Computed values

When Rb2Te5 (C2/m) is calculated with SCAN, the computed smallest direct gap is 0.882 eV. When K2CeAg2S4 (C2/m) (-1.5% strain applied along the [001] axis) is calculated with DFT-r2SCAN, the computed smallest direct gap is 0.565 eV. When HfSiC2 (P63mc) is calculated with GW (G0W0 from PBEsol), the computed smallest direct gap is 1.487 eV. We ran DFT (LDA) on alpha-molybdenum trioxide and found that its computed smallest direct gap is 2.530 eV. When MoO3 (orthorhombic alpha-MoO3, Pnma) is measured, the smallest direct gap is 3.2 eV (nanostructure, diffuse reflectance spectroscopy). We ran DFT-PBEsol on CuAgC4N6 (Amm2) and found that its computed smallest direct gap is 2.401 eV. When C4H5N3O2 (P1) is calculated with RS-DDH, the computed smallest direct gap is 4.699 eV. When RbMgCuTe2 (I-4m2) (+2% strain applied along the [110] axis) is calculated with DFT-HSE06, the computed smallest direct gap is 2.584 eV, the energy relative to the unstrained cell is 0.826 meV/atom and the uniaxial stress, positive in tension is 0.481 GPa. When alpha-WSnO4 is calculated with DFT-HSE06, the computed smallest direct gap is 2.212 eV. In experiments on WSnO4 (β, P213), the optical gap is 2.91 eV (powder, microcubes). When NaBeAs (P63/mmc) (+1% biaxial strain in the (10-10) plane) is calculated with DFT-HSE06, the computed smallest direct gap is 2.067 eV. We ran r2SCAN+D3(BJ) on Rb2UO4 (I4/mmm) and found that its computed smallest direct gap is 2.197 eV. When CsAgS3 (C2/c) (+2% (001) biaxial strain) is calculated with DFT (LDA), the computed smallest direct gap is 1.676 eV. We ran LC-ωPBE on Cd6TiO8 (Fm-3m) (P = 6 GPa) and found that its computed smallest direct gap is 7.048 eV. When Bi2WO6 (bismuth tungstate) (C2/m) (-3% strain applied along the [010] axis) is calculated with AK13, the computed smallest direct gap is 2.602 eV. When RhSeBr (P3m1) is calculated with DD-RSH-CAM, the computed smallest direct gap is 2.310 eV. When Sr2AgO2Br (R-3m) is calculated with DD-r2SCANH, the computed smallest direct gap is 5.342 eV and the median energy of the optical transitions is 10.14 eV. When Sc2STe2 (R-3m) (+1.6% equibiaxial strain in (0001), other strain components zero) is calculated with MGGAC, the computed smallest direct gap is 1.431 eV. We ran GW (G0W0 from PBEsol) on MgZn2O3 (I-4m2) and found that its computed smallest direct gap is 2.990 eV. In experiments on MgZn2O3 (alloy, P63mc), the band gap is 3.99 eV (film, optical transmission). We ran GW (G0W0 from PBEsol) on TiSiO4 (titanium orthosilicate) (Cmmm) and found that its computed smallest direct gap is 2.944 eV. We ran PBE0@PBE on CdCO3 (cadmium carbonate) (R-3c) (at the lattice parameters of ZnCO3) and found that its computed smallest direct gap is 7.115 eV. When Ti3Pt2NiSi3 (P3m1) (+2% strain applied along the [11-20] axis) is calculated with DFT-r2SCAN, the computed smallest direct gap is 1.371 eV. When Ge4Sb2S7 (R-3m) is calculated with DFT-HSE06, the computed smallest direct gap is 0.569 eV. We ran DFT-HSE06 on Ca4N2HCl (R-3m) and found that its computed smallest direct gap is 3.227 eV. We ran DFT-r2SCAN on Sr2ScNbO6 (C2/m) and found that its computed smallest direct gap is 3.519 eV. When SbAs3Te6 (P21/m) (+1.2% (001) biaxial strain) is calculated with vdW-DF-C09, the computed smallest direct gap is 0.512 eV.